First-principles data

At the HSE level, BaYbCdSbP (Cmc21) shows a calculated lowest direct bandgap of 0.88 eV, a calculated SOC-corrected band gap of 0.47 eV and a calculated SOC-corrected minimum direct gap of 0.71 eV. According to HSE, half-Heusler CoSnV (F-43m) has a calculated lowest direct bandgap of 1.81 eV, a calculated SOC-corrected band gap of 1.30 eV and a calculated SOC-corrected minimum direct gap of 1.69 eV. According to HSE, DyHoN4Tm2 (P2/m) (remark: 4f levels left out) has a calculated lowest direct bandgap of 0.93 eV. According to HSE, C7H7ClCuNO (P21/c) has a calculated lowest direct bandgap of 2.56 eV and a calculated SOC-corrected band gap of 2.42 eV. According to HSE, YbHAt (P4/nmm) has a calculated lowest direct bandgap of 2.37 eV, a calculated SOC-corrected band gap of 1.63 eV and a calculated SOC-corrected minimum direct gap of 1.75 eV. At the r2SCAN+rVV10 level, Cl2F3HRb6 (C2/m) shows a calculated lowest direct bandgap of 4.34 eV. According to HSE, Li3PaPb2Se6 (C2/m) has a calculated lowest direct bandgap of 2.08 eV, a calculated SOC-corrected band gap of 1.83 eV and a calculated SOC-corrected minimum direct gap of 1.90 eV. According to HSE, CsH6KO10STe (P21/c) has a calculated lowest direct bandgap of 5.56 eV, a calculated SOC-corrected band gap of 5.56 eV and a calculated SOC-corrected minimum direct gap of 5.56 eV. According to r2SCAN+U, CrF6K2Rb (P21/c) has a calculated lowest direct bandgap of 4.27 eV. According to HSE, C3H10ClN3S (P-1) has a calculated lowest direct bandgap of 5.95 eV and a calculated SOC-corrected band gap of 5.87 eV. At the r2SCAN+rVV10 level, Cs2La2PaS6 (C2/m) shows a calculated lowest direct bandgap of 0.75 eV and a calculated SOC-corrected band gap of 0.59 eV. At the r²SCAN level, CaCd2F6 (P42/mnm) shows a calculated lowest direct bandgap of 4.88 eV. At the HSE level, B4O9Sm2 (P-1) (remark: 4f levels left out) shows a calculated lowest direct bandgap of 7.28 eV. According to HSE, AsHg2O7V (Cm) has a calculated lowest direct bandgap of 3.71 eV, a calculated SOC-corrected band gap of 2.95 eV and a calculated SOC-corrected minimum direct gap of 3.64 eV. At the r2SCAN+rVV10 level, C9H11NO5 (P21) shows a calculated lowest direct bandgap of 4.73 eV. At the HSE level, FeLi3O5Rh (P-1) shows a calculated lowest direct bandgap of 1.78 eV. According to r2SCAN+rVV10, C14H16Cl2N4O4 (C2/c) has a calculated lowest direct bandgap of 3.22 eV. At the HSE level, TlSrAlF6 (Imma) shows a calculated lowest direct bandgap of 6.61 eV, a calculated SOC-corrected band gap of 6.21 eV and a calculated SOC-corrected minimum direct gap of 6.36 eV. At the HSE level, Cs2MnSe2 (Ibam) shows a calculated lowest direct bandgap of 3.43 eV. According to HSE, AuSeTl (Pmma) has a calculated lowest direct bandgap of 0.96 eV, a calculated SOC-corrected band gap of 0.07 eV and a calculated SOC-corrected minimum direct gap of 0.78 eV. At the HSE level, Al2CrS4 (Imma) shows a calculated lowest direct bandgap of 0.64 eV. At the r2SCAN+rVV10 level, FrLiPbS2 (C2/m) shows a calculated lowest direct bandgap of 2.16 eV, a calculated SOC-corrected band gap of 1.92 eV and a calculated SOC-corrected minimum direct gap of 1.97 eV. At the HSE level, Ga4In2O9 (P-3c1) shows a calculated lowest direct bandgap of 3.78 eV and a calculated SOC-corrected band gap of 3.71 eV. At the HSE level, In2Ga3As3S3 (Pmm2) shows a calculated lowest direct bandgap of 1.72 eV and a calculated SOC-corrected band gap of 1.71 eV. According to HSE, Na3O5RbW (C2/m) has a calculated lowest direct bandgap of 5.34 eV, a calculated SOC-corrected band gap of 5.28 eV and a calculated SOC-corrected minimum direct gap of 5.31 eV. According to r2SCAN+rVV10, CaIn6Te10 (C2) has a calculated lowest direct bandgap of 1.33 eV and a calculated SOC-corrected band gap of 1.18 eV. According to HSE, MgO4V2 (P1) has a calculated lowest direct bandgap of 2.74 eV. At the HSE level, GaIMgO6 (P-31c) shows a calculated lowest direct bandgap of 4.43 eV, a calculated SOC-corrected band gap of 4.35 eV and a calculated SOC-corrected minimum direct gap of 4.43 eV. At the HSE level, NiS8V4 (P-1) shows a calculated lowest direct bandgap of 0.92 eV. At the HSE level, Mo2P7Sr5 (P-1) shows a calculated lowest direct bandgap of 1.05 eV and a calculated SOC-corrected band gap of 1.01 eV. At the HSE level, Bi2TeSe2 (Immm) shows a calculated lowest direct bandgap of 0.68 eV and a calculated SOC-corrected band gap of 0.00 eV. In the lab, Bi2TeSe2 (alloy, R-3m) shows a band gap of 0.25 eV (ARPES at 10-80 K). According to HSE, Ce2KSe4 (Imma) has a calculated lowest direct bandgap of 1.70 eV.